Formula; Symmetry; System; Theory; Volume per atom [Å3/atom]; expt.
C10H4N2S2; P-1; +0.5% biaxial strain in the (010) plane; r²SCAN+D3(BJ); 12.4; unstrained C10H4N2S2 (P-1): volume = 12.78 Å³/atom (173 K, diffraction)
Si2HCl5; P21/c; -; vdW-DF2; 26.0; -
TiMnAu6; C2/m; -; HSEsol; 16.6; -
Sn2MgO3; Pmn21; -; DFT (PBEsol); 18.5; -
Nb6PdGa; Pm-3; -; PET-OMat-S (machine-learned potential); 17.6; -
NaTaSe3; Pnma; at 3 GPa; DFT (PBEsol); 22.8; -
CS14; R-3m; at 3 GPa; r²SCAN+D4; 21.9; CS14 (R-3m) at ambient pressure: volume = 25.30 Å³/atom (diffraction)
weberite-type La3NbO7; Pnma; +2.4% biaxial strain in the (100) plane; DFT (PBEsol); 15.2; unstrained La3NbO7 (Pnma): volume = 14.94 Å³/atom (diffraction)
Ca2MgTe3; Immm; -; WC; 29.5; -
Li2SrPH; Cmcm; -; DFT (PBEsol); 15.8; -
AuOF; C2/m; -; DFT (PBEsol); 15.4; -
ordered HgS0.25Te0.75; R3m; -; DFT (PBEsol); 32.3; -
Nb5Mo3; P4/mmm; -2.4% uniaxial strain along [001]; DFT (r2SCAN); 16.8; -
Pb3SnSeTe3; R3m; -; DFT (PBEsol); 31.5; -
C2Cl6Se; P21/m; at 3 GPa; r²SCAN+D3(BJ); 21.3; -
Sr2Pd3Sb4; P-4m2; -; PET-OMat-S (machine-learned potential); 26.1; -